First-principles data

Crystal, Space group, System, Functional, Result, expt.
alpha-cristobalite SiO2, P41212, +1% biaxial strain in the (001) plane, Tersoff (force field), atomic volume 15 Å^3/atom, "unstrained SiO2 (P41212): volume = 14.11 Å³/atom (10 K, diffraction)"
rhombohedral Be3Zn2Se5, "R3m, No. 160", -, MACE-MPA-0+D3(BJ) (machine-learned potential), incompressibility 77 GPa, -